First-principles data

Within PBEsol, F substituting for O (site 1 of 2) in La2PbTiO6 (R3) (1 in 24) is found to have a lattice parameter along the a axis of 5.914 Å, a c of 15.27 Å, a mean shortest interatomic distance from the doping site of 2.369 Å and a change in cell volume per atom of 1.506 %.
Within r2SCAN, Ru substituting for Sn in stannite Cu2CdSnSe4 (I-42m) (1 in 4) is found to have a lattice parameter along the a axis of 5.828 Å, a c of 11.32 Å, a mean distance between the dopant and its 4 nearest neighbours of 2.374 Å and a change in cell volume per atom of -2.300 %.
Mn₇P₄ (P-6m2, #187) was studied in r2SCAN, where its lattice parameter along the a axis equals 6.963 Å, its c equals 3.300 Å, its density ρ equals 6.092 g/cm³, its average nearest-neighbor distance ⟨d_NN⟩ equals 2.351 Å and its average distance d_avg from P to the 8 nearest atoms equals 2.421 Å.
Pd substituting for Al (site 1 of 2) in D022 Al₃Nb (1 out of 27) was studied in r2SCAN, where its lattice parameter along the a axis equals 3.842 Å, its c equals 8.578 Å, its mean distance between the dopant and its 12 nearest neighbours equals 2.817 Å and its change in cell volume per atom equals 0.393 %.
Na substituting for Si (6-fold site) in Pt₂Si₃ (P6₃/mmc, #194) (1 out of 18) was studied in r2SCAN, where its lattice parameter along the a axis equals 3.913 Å, its c equals 12.13 Å, its mean distance between the dopant and its 6 nearest neighbours equals 2.796 Å and its change in cell volume per atom equals 1.112 %.
Pb₂TeO₅ (C2/m, #12) was studied in r2SCAN (remark: doubtful: two programs disagree under PBEsol), where its lattice parameter along the a axis equals 14.17 Å.
Cl substituting for N (next to 2 Hf, 2 Ta and 2 Zr) in HfZr3Ta2N6 (Cm) (1 in 18) was studied in r2SCAN, where its lattice parameter along the a axis equals 12.45 Å, its b-axis lattice constant equals 3.110 Å, its c equals 7.772 Å, its mean distance between the dopant and its 6 nearest neighbours equals 2.431 Å and its change in cell volume per atom equals 2.762 %.
Within r2SCAN, Ga substituting for Au in CuAu (Pmma, #51) (1 out of 16) is found to have a lattice parameter along the a axis of 4.487 Å, a b-axis lattice constant of 2.815 Å, a c of 4.579 Å, a mean distance between the dopant and its 12 nearest neighbours of 2.704 Å and a change in cell volume per atom of -0.506 %.
Sr7In3O2 (P2/m) was studied in r2SCAN, where its lattice parameter along the a axis equals 5.120 Å, its b-axis lattice constant equals 5.256 Å and its c equals 12.99 Å.
Al₆CuNi₄Pt (P4mm, #99) was studied in r2SCAN, where its lattice parameter along the a axis equals 4.116 Å and its c equals 8.770 Å.
Cr substituting for Mn in MnSr₂S₂F₂ (P-4m2, #115) (1 out of 4) was studied in r2SCAN, where its lattice parameter along the a axis equals 3.942 Å, its c equals 8.780 Å, its mean distance between the dopant and its 4 nearest neighbours equals 2.405 Å and its change in cell volume per atom equals -0.293 %.
In substituting for Zn in ZnRh₃La₂ (R-3m, #166) (1 out of 4) was studied in r2SCAN, where its lattice parameter along the a axis equals 5.766 Å, its c equals 12.07 Å, its mean distance between the dopant and its 6 nearest neighbours equals 2.680 Å and its change in cell volume per atom equals 2.159 %.
Ti substituting for Hf in Hf2CoAl8 (P4/mmm) (1 in 8) was studied in PBEsol, where its lattice parameter along the a axis equals 4.060 Å, its c equals 10.62 Å, its mean distance between the dopant and its 12 nearest neighbours equals 2.833 Å and its change in cell volume per atom equals -0.654 %.
Si substituting for In (site 1 of 5) in GaIn₅P₅As (Cm, #8) (1 out of 15) was studied in r2SCAN, where its lattice parameter along the a axis equals 15.26 Å, its b-axis lattice constant equals 4.139 Å, its c equals 9.812 Å, its mean distance between the dopant and its 4 nearest neighbours equals 2.305 Å and its change in cell volume per atom equals -1.211 %.
Within PBEsol, CrHoO₄ (I4₁/amd, #141) (remark: doubtful) is found to have a lattice parameter along the a axis of 7.105 Å, a c of 6.169 Å, a density ρ of 5.992 g/cm³, an average nearest-neighbor distance ⟨d_NN⟩ of 1.783 Å and a minimum distance between any two atoms of 1.679 Å. As measured, it has a = 7.12, c = 6.255 Å (diffraction).
Si substituting for Al in AlLiCs₂Cl₆ (Fm-3m, #225) (1 out of 4) was studied in r2SCAN, where its lattice parameter along the a axis equals 10.10 Å, its mean distance between the dopant and its 6 nearest neighbours equals 2.404 Å and its change in cell volume per atom equals 0.498 %.
SbVO₄ (I4₁md, #109) was studied in r2SCAN, where its lattice parameter along the a axis equals 6.515 Å and its c equals 6.212 Å.
Within r2SCAN, Zn substituting for Al (12-fold site) in Al₅RhZr (P4/mmm, #123) (2.5% Zn doping) is found to have a lattice parameter along the a axis of 4.175 Å, a c of 6.749 Å, a mean distance between the dopant and its 12 nearest neighbours of 2.906 Å and a change in cell volume per atom of -0.157 %.
Within r2SCAN, Sc₅Si₂Sb (Fmmm, #69) is found to have a lattice parameter along the a axis of 10.24 Å, a b-axis lattice constant of 10.24 Å and a c of 12.69 Å.
GeSe₂ (I-42d, #122) was studied in HSE06, where its lattice parameter along the a axis equals 6.013 Å and its c equals 9.518 Å. In experiments on it, a = 5.731, c = 9.691 Å (powder X-ray diffraction).
Al₁₀Cu₂Pt₃ (C2/m, #12) was studied in r2SCAN, where its lattice parameter along the a axis equals 7.137 Å, its b-axis lattice constant equals 4.121 Å and its c equals 17.12 Å.
Within r2SCAN, Ga substituting for Al (site 3 of 3) in RuNi4Al5 (P4/mmm) (1 in 20) is found to have a lattice parameter along the a axis of 2.920 Å, a c of 14.20 Å, a mean distance between the dopant and its 14 nearest neighbours of 2.662 Å and a change in cell volume per atom of 0.060 %.
Ga₄Zn₃ScLa₂ (C222, #21) was studied in r2SCAN, where its lattice parameter along the a axis equals 6.140 Å, its b-axis lattice constant equals 6.141 Å and its c equals 10.97 Å.
N substituting for O (5-fold site) in AlFeLa₂O₆ (C2/m, #12) (4.17% N doping) was studied in PBEsol, where its lattice parameter along the a axis equals 9.380 Å, its b-axis lattice constant equals 5.428 Å, its c equals 5.490 Å, its mean distance between the dopant and its 2 nearest neighbours equals 1.903 Å and its change in cell volume per atom equals -0.413 %.
Nb substituting for Cr in SnNi₆Cr (P4/mmm, #123) (1 out of 4) was studied in r2SCAN, where its lattice parameter along the a axis equals 3.629 Å, its c equals 7.224 Å, its mean distance between the dopant and its 12 nearest neighbours equals 2.543 Å and its change in cell volume per atom equals 1.329 %.
Within HSE06, Bi substituting for S (site 4 of 4) in ZnAg₂SiS₄ (Pc, #7) (1 out of 16) is found to have a lattice parameter along the a axis of 6.433 Å, a b-axis lattice constant of 6.735 Å, a c of 10.26 Å, a mean distance between the dopant and its 4 nearest neighbours of 2.753 Å and a change in cell volume per atom of 3.049 %.
Cr₂Sc₂CSi₂ (C2/m, #12) was studied in r2SCAN, where its lattice parameter along the a axis equals 10.29 Å, its b-axis lattice constant equals 3.494 Å and its c equals 6.698 Å.
Ga₄N₂PAs (Cm, #8) was studied in r2SCAN, where its lattice parameter along the a axis equals 13.34 Å, its b-axis lattice constant equals 3.539 Å and its c equals 6.163 Å.
Within HSE06, Zn substituting for Cd (site 1 of 3) in ordered Cd₀.₆Hg₀.₄S₀.₄Se₀.₆ (R3m, #160) (16.7% Zn doping) is found to have a lattice parameter along the a axis of 4.249 Å, a c of 52.12 Å, a mean distance between the dopant and its 4 nearest neighbours of 2.531 Å and a change in cell volume per atom of -2.109 %.
As substituting for Si in V6RhSi (Pm-3) (1 in 4) was studied in r2SCAN, where its lattice parameter along the a axis equals 4.719 Å, its mean distance between the dopant and its 12 nearest neighbours equals 2.663 Å and its change in cell volume per atom equals 0.403 %.
Vanadium substituting for Ti (site 3 of 3) in ordered Zr₀.₅Ti₁.₅CSe (P3m1, #156) (8.33% V doping) was studied in r2SCAN, where its lattice parameter along the a axis equals 3.321 Å, its c equals 11.83 Å, its mean distance between the dopant and its 3 nearest neighbours equals 2.127 Å and its change in cell volume per atom equals -0.478 %.
Bi substituting for Nb in A15 AlNb₃ (1 out of 24) was studied in r2SCAN, where its lattice parameter along the a axis equals 5.212 Å, its mean distance between the dopant and its 14 nearest neighbours equals 3.122 Å and its change in cell volume per atom equals 1.699 %.